Crystal & Space group & System & Functional & Remark & Result & experiment \\
\hline
In2Al2PSb3 & R3m & - & PBE & - & formation energy -0.16 eV per atom & - \\
WMoSe2Te2 & P3m1 & under an applied pressure of 1.5 GPa & PBE+D3(BJ) & - & change in volume -2.651 % & - \\
NaI & Fm-3m & - & PBEsol & - & static dielectric constant 7.3 & static permittivity = 7.31 (NaCl structure, 300 K, 500 Hz to 20 MHz) \\
Mo2GaC MAX phase & P6_3/mmc & - & r2SCAN & - & density of states within about 0.2 eV of the Fermi level 0.518 states/eV per atom & - \\
Zr2Ti2CN3 & R-3m & +0.75% biaxial strain in the (0001) plane & MACE-MPA-0 (machine-learned potential) & - & energy relative to the unstrained cell 1.746 meV/atom; mean in-plane stress, positive in tension 3.352 GPa & - \\
PbHfH6 & R-3m & - & PBEsol & - & density of states within about 0.2 eV of the Fermi level 0.141 states/eV per atom & - \\
WMoSe4 & Pmma & - & r2SCAN+rVV10 & - & theoretical smallest direct gap 1.264 eV & WMoSe4 (alloy, P63/mmc): smallest direct gap = 1.56 eV (optical absorption at room temperature) \\
RuMn3O8 & Pm & - & MS2 & not the ground state & density of states within about 0.4 eV of the Fermi level 0.173 states/eV per atom; spin polarisation near the Fermi level -1.56 %; largest spin moment on one atom 2.709 μB & - \\
GeSiO4 & Cmmm & +2% uniaxial deformation along [010] & PBE & - & static dielectric constant 15.8 & - \\
InAlS3 & R3c & biaxial ε∥ = +2%, (0001) plane & PBEsol & - & lattice constant a 6.428 Å; lattice constant c 16.55 Å; density 4.003 g/cm³; mean distance to the nearest neighbour 2.449 Å; shortest distance from S to its first shell of neighbours 2.423 Å; longest distance from S to its first shell of neighbours 2.698 Å & - \\
SbB3N4 & P-6m2 & keeping the AlB3N4 lattice & rev-vdW-DF2 & - & density of states within about 0.2 eV of the Fermi level 0.109 states/eV per atom & - \\
Ti4PtNi3Si4 & Pm & biaxial ε∥ = +2.4%, (001) plane & PBEsol & - & energy relative to the unstrained cell 15.80 meV/atom; mean in-plane stress, positive in tension 7.655 GPa & - \\